Calculated properties

Fe₅NbHf₄ (space group P4/mmm) (AFM, alternating (110) planes) was studied in PBEsol, where its net spin moment equals 0.0 μB/atom.
Pd₅CrP (space group P4/mmm) was studied in r²SCAN, where its net spin moment equals 0.5 μB/atom.
MnLi₂SiSe₄ (space group I-42m) (under biaxial strain of +2.25% in the (001) plane, other dimensions fixed) was studied in AM05, where its net spin moment equals 0.6 μB/atom.
Within HSE06, FePtCu2 (space group I-4m2) is found to have a net spin moment of 0.9 μB/atom.
Cu2MnSiS3Se (space group Cm) (at 5 GPa) was studied in r²SCAN, where its net spin moment equals 0.6 μB/atom.
In₂Ni₃ (space group P-3m1) (in the Ag₃In₂ lattice) was studied in MS0, where its net spin moment equals 0.3 μB/atom.
W₂TiCr₂N₅ (space group P-6m2) (P-6m2 ordering, 10% unlike pairs) was studied in r²SCAN, where its net spin moment equals 0.3 μB/atom.
Within r²SCAN, Fe₄CrV₅ (space group P4/mmm) (remark: doubtful) is found to have a net spin moment of 0.3 μB/atom.
Within LDA (VWN), FeS (space group P-6m2) (in the TiS lattice) is found to have a net spin moment of 1.3 μB/atom.
Within HSE06, Mn₂CaO₅ (space group Pmmn) (remark: not the ground state) is found to have a net spin moment of 0.8 μB/atom.
Within HSE06, BiIn₂IrO₈ (space group Cmmm) (biaxially strained by -1.6% in the (001) plane) is found to have a net spin moment of 0.2 μB/atom.
AlZn₇Eu₂ (space group P-4m2) was studied in PBEsol, where its net spin moment equals 1.4 μB/atom.
Within PBEsol, PdMn₃Ti₄ (space group P4/mmm) (-0.8% uniaxial deformation along [110]) is found to have a net spin moment of 0.0 μB/atom.
AlCr₂TiC₂ (space group P6₃/mmc) (+2% strain along [0001], no Poisson relaxation) was studied in r²SCAN, where its net spin moment equals 0.5 μB/atom.
BaVI4 (space group P2/m) (spins parallel) was studied in rev-vdW-DF2, where its net spin moment equals 0.5 μB/atom.
Within PBEsol, MnHf₆As₂ (space group P-62m) (remark: doubtful) is found to have a net spin moment of 0.1 μB/atom.
Within PBE0, BaNiS2O8 (space group R-3) (on the lattice of BaNiSe2O8) is found to have a net spin moment of 0.2 μB/atom.
CoPtFe₃Mn₃ (space group P4mm) (under biaxial strain of +1.5% in the (001) plane, other dimensions fixed) was studied in BEEF-vdW (remark: doubtful), where its net spin moment equals 0.7 μB/atom.
Within PBEsol, P3-type VNaS₂ (remark: not the ground state) is found to have a net spin moment of 0.5 μB/atom.
NiTeBr (space group R3m) (in the RhTeBr lattice) was studied in r2SCAN+rVV10, where its net spin moment equals 0.3 μB/atom.
Within HISS, CoPt3 (space group I4/mmm) is found to have a net spin moment of 0.9 μB/atom. When Co0.25Pt0.75 (Pm-3m) is measured, the saturation moment per atom is 0.7 μB.
Within LAK, Nb₃V₃Ge₂Si (space group P-62m) (magnetic ordering: ferromagnetic) is found to have a net spin moment of 0.4 μB/atom.
V4Pd3Pt (space group Fmm2) (on the lattice of Ti4Pd3Pt) was studied in SOGGA, where its net spin moment equals 0.2 μB/atom.
Within PBEsol, MnGdSi (space group P4/nmm) is found to have a net spin moment of 3.1 μB/atom. Measurements on MnGdSi (P4/nmm) find a saturation moment per atom of 1.7 μB (PbFCl type, 77 K, magnetisation).
Within r2SCAN+rVV10, rhombohedral BiFeO3 (space group R3c) (+3.6% shear strain between [0001] and [11-20]) is found to have a net spin moment of 0.0 μB/atom. In experiments on BiFeO3 (perovskite), the saturation moment per atom is 0.01 μB (in a saturating field, 5 K, weak ferromagnetism of canted antiferromagnet, epitaxial film, SQUID magnetometry).
Ga₂Co₂Ir₂MnHf (space group P-4m2) was studied in LDA, where its net spin moment equals 0.6 μB/atom.
La3NdTe4Cl4 (space group Fmm2) was studied in HSE06, where its net spin moment equals 0.2 μB/atom.
Ir₂UGe₂ (space group I4/mmm) (biaxially strained by +3% in the (001) plane) was studied in HSEsol (remark: not the ground state), where its net spin moment equals 0.4 μB/atom.
Within PBEsol, Al₃MnNi₂Y₃ (space group P-62m) is found to have a net spin moment of 0.3 μB/atom.
Within PBEsol, NiPtFeMn (space group Pmmm) (at p = 4.5 GPa) is found to have a net spin moment of 0.0 μB/atom.
Ca2MnBiO6 (space group C2/m) (-2.4% uniaxial strain along [010]) was studied in HSE06, where its net spin moment equals 0.4 μB/atom.
Within r2SCAN+D3(BJ), OsCl₄ (space group Cmmm) is found to have a net spin moment of 0.0 μB/atom.